WC run on AsGa6P5 [R3] finished: V/N = 21.0 Å^3/atom
EAM (force field) run on TaAlCu4 [F-43m] finished: V/N = 13.6 Å^3/atom
DFT-HSE06 run on Al5Co2Ir3 [C2/m] finished: V/N = 12.6 Å^3/atom
SevenNet-l3i5 (machine-learned potential) run on L21 CuNi2Sb finished: V/N = 13.3 Å^3/atom
DFT-PBEsol run on Ba2ScO4 [I4/mmm] finished: V/N = 16.1 Å^3/atom
GAM run on Au3In3S3Se2Te [Cm] (remark: doubtful: this method may have relaxed the cell to another structure than the given one) finished: V/N = 31.0 Å^3/atom
DFT-HSE06 run on CdHg3S2Te2 [Amm2] finished: V/N = 30.4 Å^3/atom
DFT-PBEsol run on C2Cr2V [Cmc2_1] finished: V/N = 9.0 Å^3/atom; vs experiment: C2Cr2V (Cmcm): volume 9.27 Å³/atom (diffraction)
r2SCAN+D3(BJ) run on perovskite GaO3Y [Pnma] finished: V/N = 10.9 Å^3/atom
PET-OMAD-S+D3(BJ) (machine-learned potential) run on K2TeBr4I2 [C2/m] finished: V/N = 33.1 Å^3/atom
PET-OMAD-S (machine-learned potential) run on ordered AgCl0.5Br0.5 [I-42d] finished: V/N = 27.2 Å^3/atom
DFT-r2SCAN run on Heusler InNi2Zr finished: V/N = 15.4 Å^3/atom